First-principles data

PBE+D3(BJ) gives Li2Bi2SO3 (space group No. 44) a lowest optical phonon frequency at Γ (imaginary shown as negative) of -87.44 cm^-1.
PET-MAD-S 1.6 (machine-learned potential) gives Al3Sb2As (space group P3m1) a lowest optical phonon frequency at Γ (imaginary shown as negative) of 48.84 cm^-1.
PBE+D3(BJ) predicts that In3NAs2 (space group No. 119) has a lowest optical phonon frequency at Γ (imaginary shown as negative) of 36.09 cm^-1.
PET-OMat-S (machine-learned potential) gives GaAlNP (space group No. 160) (external pressure of 2.5 GPa) a lowest optical phonon frequency at Γ (imaginary shown as negative) of 118.3 cm^-1.
PET-OMat-S (machine-learned potential) gives CuMnV2S7 (space group C2) a lowest optical phonon frequency at Γ (imaginary shown as negative) of 51.76 cm^-1.
PBEsol predicts that Ag3VO4 (space group C2/c) (-2.25% biaxial strain in the (001) plane) has a lowest optical phonon frequency at Γ (imaginary shown as negative) of 43.27 cm^-1.
PET-OMAD-S (machine-learned potential) gives LuCu2Tl (space group No. 225) a lowest optical phonon frequency at Γ (imaginary shown as negative) of 104.3 cm^-1.
r2SCAN gives cubic antiperovskite Ba3NSb a lowest optical phonon frequency at Γ (imaginary shown as negative) of -156.1 cm^-1.
PBEsol gives ordered Sn0.25Si0.75 (space group No. 6) a lowest optical phonon frequency at Γ (imaginary shown as negative) of 45.75 cm^-1.
r2SCAN predicts that Li2MnN2 (space group No. 164) (+0.75% [1-100] uniaxial strain) has a lowest optical phonon frequency at Γ (imaginary shown as negative) of 319.9 cm^-1.
r2SCAN+D4 gives demicheleite-(I) (BiSI) a lowest optical phonon frequency at Γ (imaginary shown as negative) of 25.23 cm^-1, an average ε∞ of 8.366 and a directionally averaged long-wavelength refractive index of 2.892.
MACE-MPA-0 (machine-learned potential) predicts that FeCoMn2 (space group Fm-3m) has a lowest optical phonon frequency at Γ (imaginary shown as negative) of 207.2 cm^-1.
LDA predicts that ordered Sc0.75Al0.25N (space group No. 65) has a lowest optical phonon frequency at Γ (imaginary shown as negative) of 179.9 cm^-1.
SevenNet-l3i5 (machine-learned potential) predicts that TiSiO4 (space group No. 186) has a lowest optical phonon frequency at Γ (imaginary shown as negative) of 16.19 cm^-1.
PBEsol predicts that LuF3 (space group No. 164) ([1-100], [11-20] shear strain component = +3%) has a lowest optical phonon frequency at Γ (imaginary shown as negative) of 124.5 cm^-1, an average ε∞ of 2.473 and a directionally averaged long-wavelength refractive index of 1.573. When unstrained LuF3 (Pnma) is measured, the electronic permittivity is 2.367 (along b, 295 K, polarized infrared reflectance) and the refractive index is 1.525 (at 589 nm, only one index listed).
PET-OMat-S (machine-learned potential) predicts that Pb3WS6 (space group Fm-3m) has a lowest optical phonon frequency at Γ (imaginary shown as negative) of -175.6 cm^-1.
r2SCAN predicts that TiSi (space group No. 65) ((001) plane strained biaxially by +1.5%) has a lowest optical phonon frequency at Γ (imaginary shown as negative) of 142.4 cm^-1.
MACE-MPA-0 (machine-learned potential) gives CdGa2O4 spinel a lowest optical phonon frequency at Γ (imaginary shown as negative) of 122.0 cm^-1.
AM05 gives oldhamite (CaS) ((111) plane strained biaxially by +2.4%) a lowest optical phonon frequency at Γ (imaginary shown as negative) of 204.2 cm^-1, an average ε∞ of 5.078, a directionally averaged long-wavelength refractive index of 2.253 and an optical birefringence (extraordinary minus ordinary) of -0.013.
PBE predicts that LiH (space group No. 225) (+1.5% [110] uniaxial strain) has a lowest optical phonon frequency at Γ (imaginary shown as negative) of 555.0 cm^-1.
PBEsol gives ZnGaAlSe4 (space group I-4) a lowest optical phonon frequency at Γ (imaginary shown as negative) of 77.64 cm^-1, an average ε∞ of 7.241, a directionally averaged long-wavelength refractive index of 2.691 and an optical birefringence (extraordinary minus ordinary) of 0.026.
PET-OMat-S (machine-learned potential) predicts that ordered SnS0.5Se0.5 (space group No. 123) has a lowest optical phonon frequency at Γ (imaginary shown as negative) of -87.16 cm^-1.
PET-OMAD-S (machine-learned potential) predicts that GeBiGaTe4 (space group No. 3) has a lowest optical phonon frequency at Γ (imaginary shown as negative) of 16.05 cm^-1.
PBE gives ordered Hg0.5Zn0.5Se (space group No. 156) a lowest optical phonon frequency at Γ (imaginary shown as negative) of 24.31 cm^-1.
EAM (force field) gives L12 FeNi3 a lowest optical phonon frequency at Γ (imaginary shown as negative) of 209.2 cm^-1.
EAM (force field) predicts that ordered W0.5Mo0.5 (space group No. 65) (-1.6% [001] uniaxial strain) has a lowest optical phonon frequency at Γ (imaginary shown as negative) of 159.2 cm^-1.
PET-OMat-S (machine-learned potential) predicts that Ba2LaSbO6 (space group No. 148) ((0001) plane strained biaxially by +2%) has a lowest optical phonon frequency at Γ (imaginary shown as negative) of 64.91 cm^-1.
MACE-MPA-0 (machine-learned potential) predicts that La2PtGeO6 (space group No. 148) has a lowest optical phonon frequency at Γ (imaginary shown as negative) of -109.2 cm^-1.
PBE gives cubic perovskite CsSrF3 a lowest optical phonon frequency at Γ (imaginary shown as negative) of 31.43 cm^-1.
PET-MAD-S 1.6+D3(BJ) (machine-learned potential) gives zinc-blende InP (space group No. 216) (-1% [111] uniaxial strain) a lowest optical phonon frequency at Γ (imaginary shown as negative) of 298.9 cm^-1.
PBE predicts that 2H-CuInO2 has a lowest optical phonon frequency at Γ (imaginary shown as negative) of 35.08 cm^-1.
PBE+D3(BJ) gives hexagonal Na3Sb (space group P63/mmc) (+0.75% biaxial strain in the (0001) plane) a lowest optical phonon frequency at Γ (imaginary shown as negative) of 44.15 cm^-1.